LaRu2Ga2C [P4/mmm]; r2SCAN; volume per atom 16.1 A^3/atom
Sr4Bi2Te3I2 [#166]; optB86b-vdW; net magnetization 0.00 μB per atom
RbHSe [#11]; r2SCAN; volume per atom 29.4 A^3/atom
BaPb3SnS5 [#160]; r2SCAN+rVV10; heat of formation -0.95 eV/atom
Ba2ZnBi2 [Ibam]; a learned potential, quasi-harmonic to first order, on a structure that the potential relaxed and DFT didn't; average linear thermal expansion coefficient at 300 K (machine-learning potential) 16.5 ppm/°C; average coefficient of linear thermal expansion between 300 and 1000 K from a machine-learned interatomic potential 16.7 ppm/°C; MLIP-predicted mode-averaged Gruneisen parameter at T = 300 K 1.49; (∂P/∂T)_V at 300 K from a machine-learned interatomic potential 1.66 MPa/K; MLIP-predicted coefficient of thermal expansion αa at 300 K 15.6 ppm/°C; MLIP-predicted axial thermal expansion coefficient αb at 300 K 17.1 ppm/°C
PtS [#131]; r2SCAN+D4; computed band gap Eg 0.82 eV [expt.: optical gap = 0.8 eV (tetragonal, B17, polycrystal)]
Ta2H7SiAs3O18 [#1]; r2SCAN, of the electrons alone, at long wavelengths; real part of the refractive index 1.779; Δn 0.057
ScOI [#59]; r2SCAN; high-frequency dielectric constant 4.50
ThPd [#63]; r2SCAN; ρ 11.38 g/cm3; energy relative to competing phases 6 meV per atom; atomisation energy per atom 5.78 eV/atom; DOS at the Fermi level 0.76 per eV per atom
Li2Tl2SiO4 [I-42m]; r2SCAN; volume per atom 16.0 A^3/atom
Ir2ZnGa [#225]; r2SCAN; volume per atom 13.6 A^3/atom
LaIrGa [I41md]; linear response in PBEsol; λe-ph 0.79
Sb3S4Cl [P21]; r2SCAN+rVV10; static dielectric constant ε0 58.5
Cs2ZrO3 [#63]; r2SCAN, of the electrons alone, at long wavelengths; Δn 0.063; real part of the refractive index 1.839
NaRuAs [#129]; PBEsol, harmonic; lowest Γ-point optical phonon frequency (PBEsol, negative if imaginary) 140 cm⁻¹; highest Γ-point phonon frequency without LO-TO splitting (PBEsol) 269 cm⁻¹; PBEsol-calculated frequency of the lowest-lying cell-doubling phonon (negative for an unstable mode) 33 cm⁻¹; most negative phonon frequency (PBEsol, 0 if no imaginary modes) 0 cm⁻¹; PBEsol highest phonon frequency ω_max 278 cm⁻¹; centroid of the PBEsol phonon density of states 179 cm⁻¹
Tl2HgSnSe4 [I-42m]; perturbation theory for the dielectric response (r2SCAN); high-frequency relative permittivity used in polaron modelling 9.27
SbSeBr [Pnma]; an independent-particle absorption spectrum (r2SCAN, shifted to HSE06's gap); high-frequency dielectric constant ε∞ in the independent-particle approximation 9.40; independent-particle birefringence Δn in the long-wavelength limit 0.325; static refractive index in the independent-particle approximation 3.07; computed optical absorption edge minus bandgap 0.37 eV
KAlSiS4 [#82]; r2SCAN; volume per atom 24.9 A^3/atom
Ti2MoCd [#123]; r2SCAN+rVV10; ρ 7.41 g/cm3; energy relative to competing phases -24 meV per atom; atomisation energy per atom 4.42 eV/atom; DOS at the Fermi level 0.79 per eV per atom
Na2InPb [#47], wavelength: 633, thickness: 10; PBEsol, for the best-conducting or the mean polarisation; Epl of the lowest plasmon mode (best-conducting or average polarization) 10.38 eV
BaMg2Sb2 [#164]; r2SCAN; volume per atom 32.6 A^3/atom [expt.: volume = 31.92 Å³/atom (diffraction)]
NaZnSiO3(OH) [P212121]; r2SCAN; volume per atom 11.5 A^3/atom
Na2CdSn [#129]; r2SCAN+rVV10; heat of formation -0.20 eV/atom
ScVO2(SeO3)2 [P21/c]; r2SCAN+rVV10; maximum n⁷p²/(ρv) for Brillouin scattering 483.6 10⁻⁹ m² s/kg; orientation-averaged dn/dp 20.50 10⁻³ per GPa; stress-optical constant C_max 9.36 per TPa; maximum M2 (longitudinal acoustic mode) 13.3 10⁻¹⁵ s³/kg